First-principles data

Q: What does PBEsol give for NbTiCN (R3m) (at 7.5 GPa) (remark: without LO-TO splitting)?
A: The top zone-centre optical mode is 689 cm-1.

Q: What does r²SCAN give for trigonal ordered Sn0.5Ge0.5 (P3m1, #156) (under 4.5 GPa pressure) (remark: without LO-TO splitting)?
A: The top zone-centre optical mode is 258 cm-1.

Q: What does GFN1-xTB (tight binding) give for trigonal C1 Si3 (P-3m1, #164) (remark: without LO-TO splitting)?
A: The top zone-centre optical mode is 659 cm-1.

Q: What does PBEsol give for cubic Ge1 Ir1 V6 (Pm-3, #200) (remark: without LO-TO splitting)?
A: The top zone-centre optical mode is 289 cm-1.

Q: What does vdW-DF2 give for PbTa2O6 (C2/m) (remark: without LO-TO splitting)?
A: The top zone-centre optical mode is 786 cm-1.

Q: What does PBEsol give for tetragonal C1 Ge13 (I-4m2, #119) (under biaxial strain of -2% in the (001) plane) (remark: without LO-TO splitting)?
A: The top zone-centre optical mode is 472 cm-1.

Q: What does r²SCAN give for SC16 gallium(III) arsenide (+3% uniaxial strain parallel to [001]) (remark: without LO-TO splitting)?
A: The top zone-centre optical mode is 250 cm-1.
Measurements on unstrained GaAs (F-43m) find a highest zone-centre phonon of 268.2 cm⁻¹ (far-infrared ellipsometry).

Q: What does HSE06 give for hexagonal Se1 Ti2 (P6_3/mmc, #194) (in the unit cell of Hf2Se) (remark: without LO-TO splitting)?
A: The top zone-centre optical mode is 252 cm-1.

Q: What does PET-OMat-S (machine-learned potential) give for orthorhombic Hg1 N1 Zr2 (Cmcm, #63) (remark: without LO-TO splitting)?
A: The top zone-centre optical mode is 517 cm-1.

Task: estimate the r²SCAN result for rhombohedral Cd6 Hg1 Se1 Te6 (R3m, #160) (remark: without LO-TO splitting).
Answer: top zone-centre optical mode 182 cm-1

Task: estimate the HSE06 result for cubic Al1 Pt3 (Pm-3m, #221) (remark: without LO-TO splitting).
Answer: top zone-centre optical mode 217 cm-1

Task: estimate the PBEsol result for trigonal S1 Se1 Te4 Zn6 (P3m1, #156) (remark: without LO-TO splitting).
Answer: top zone-centre optical mode 309 cm-1

Task: estimate the HISS result for orthorhombic Nb5 Pb3 (Cmmm, #65) (remark: without LO-TO splitting).
Answer: top zone-centre optical mode 238 cm-1

Q: What does MACE-MPA-0 (machine-learned potential) give for tetragonal Ge1 S1 Y1 (P4/nmm, #129) (remark: without LO-TO splitting)?
A: The top zone-centre optical mode is 252 cm-1.

Q: What does PET-OMAD-S+D3(BJ) (machine-learned potential) give for tetragonal ordered Zn0.4Hg0.6Te (I-4m2, #119) (remark: without LO-TO splitting)?
A: The top zone-centre optical mode is 191 cm-1.

Q: What does PBEsol give for orthorhombic calcium dioxide (Cmcm, #63) (remark: without LO-TO splitting)?
A: The top zone-centre optical mode is 897 cm-1.

Q: What does MACE-MPA-0 (machine-learned potential) give for tetragonal Sc2 Zn3 Zr1 (P4/mmm, #123) (remark: without LO-TO splitting)?
A: The top zone-centre optical mode is 191 cm-1.

Task: estimate the LDA result for Pb2Ge2STe3 (R3m) (+3.6% biaxial strain in the (0001) plane) (remark: without LO-TO splitting).
Answer: top zone-centre optical mode 189 cm-1

Q: What does HSE06 give for tetragonal Ni1 P1 Zn1 (P4/nmm, #129) (remark: without LO-TO splitting)?
A: The top zone-centre optical mode is 396 cm-1.

Q: What does PBEsol give for V2GeN (P63/mmc) (remark: without LO-TO splitting)?
A: The top zone-centre optical mode is 620 cm-1.

Q: What does rVV10 give for trigonal Pt2 Se6 Zr1 (P-3m1, #164) (under 8 GPa pressure) (remark: without LO-TO splitting)?
A: The top zone-centre optical mode is 263 cm-1.

Q: What does PET-OMat-S (machine-learned potential) give for orthorhombic Ge1 Pd1 Si1 V1 (Pmn2_1, #31) (in the unit cell of HfPdGeSi) (remark: without LO-TO splitting)?
A: The top zone-centre optical mode is 286 cm-1.

Q: What does PBEsol give for tetragonal Co3 Fe2 Mn1 (P4/mmm, #123) (under biaxial strain of +1.2% in the (110) plane) (remark: without LO-TO splitting)?
A: The top zone-centre optical mode is 296 cm-1.

Task: estimate the PBEsol result for monoclinic ordered FrTlI1.5Br0.5 (Pm, #6) (+1% uniaxial strain parallel to [001]) (remark: without LO-TO splitting).
Answer: top zone-centre optical mode 74 cm-1

Task: estimate the MACE-MPA-0 (machine-learned potential) result for rhombohedral As1 Cl6 Li2 Tl1 (R-3, #148) (remark: without LO-TO splitting).
Answer: top zone-centre optical mode 317 cm-1

Task: estimate the r2SCAN+D4 result for SrMg2P2O8 (P-3) (remark: without LO-TO splitting).
Answer: top zone-centre optical mode 1197 cm-1

Q: What does EAM (force field) give for cubic Cu1 Ni7 (Fm-3m, #225) (in the unit cell of Pd7Cu) (remark: without LO-TO splitting)?
A: The top zone-centre optical mode is 151 cm-1.

Task: estimate the Stillinger-Weber (force field) result for monoclinic ordered CdS0.25Se0.75 (Pm, #6) (under biaxial strain of +1.6% in the (001) plane) (remark: without LO-TO splitting).
Answer: top zone-centre optical mode 349 cm-1

Q: What does HSE06 give for rhombohedral ordered In0.4Al0.6P0.8Sb0.2 (R3m, #160) (under biaxial strain of +2% in the (11-20) plane) (remark: without LO-TO splitting)?
A: The top zone-centre optical mode is 435 cm-1.

Task: estimate the LDA result for monoclinic Cd1 P1 Sb1 (C2, #5) (+0.5% uniaxial strain parallel to [100]) (remark: without LO-TO splitting).
Answer: top zone-centre optical mode 422 cm-1

Task: estimate the r²SCAN result for monoclinic ordered Mg0.5Zn0.25Cd0.25Te (Pm, #6) (+2.4% biaxial strain parallel to (001), zero out-of-plane strain) (remark: without LO-TO splitting).
Answer: top zone-centre optical mode 244 cm-1

Q: What does PBEsol give for cubic Hg1 O4 Rh2 (Fd-3m, #227) (remark: without LO-TO splitting)?
A: The top zone-centre optical mode is 580 cm-1.